C$_{14}$H$_{11}$Br$_2$N (P2$_1$)
functional: hybrid DFT (HSE06)
calculated band gap: 3.54 eV

NH$_4$Sb(PO$_4$)F·H$_2$O (P$\bar{1}$)
functional: hybrid DFT (HSE06)
calculated band gap: 5.43 eV

Sc$_6$Ru$_2$Al (Immm)
functional: DFT (r2SCAN)
calculated band gap: 0.00 eV

Na$_2$AsS$_3$ (C2/m)
functional: hybrid DFT (HSE06)
calculated band gap: 3.06 eV

Rb$_3$In(OH)$_6$ (R$\bar{3}$c)
functional: hybrid DFT (HSE06)
calculated band gap: 4.86 eV

Ca$_3$Hf$_2$ZrN$_6$ (C2/m)
functional: hybrid DFT (HSE06)
calculated band gap: 1.43 eV

C$_{11}$H$_9$BrN$_2$O$_2$ (P$\bar{1}$)
functional: hybrid DFT (HSE06)
calculated band gap: 3.91 eV

C$_{20}$H$_{39}$N$_5$O$_7$ (P1)
functional: hybrid DFT (HSE06)
calculated band gap: 5.92 eV

NpO(SO$_4$) (C2/c)
functional: hybrid DFT (HSE06)
calculated band gap: 2.90 eV

TlMnAlF$_6$ (Imma)
functional: hybrid DFT (HSE06)
calculated band gap: 4.67 eV

Li$_2$BaS$_2$ (I4/mmm)
functional: hybrid DFT (HSE06)
calculated band gap: 2.95 eV

CeCuAl$_3$ (I4mm)
functional: DFT (r2SCAN)
calculated band gap: 0.00 eV
experiment: band gap = 0 eV (tetragonal BaNiSn3 type, metallic, no gap)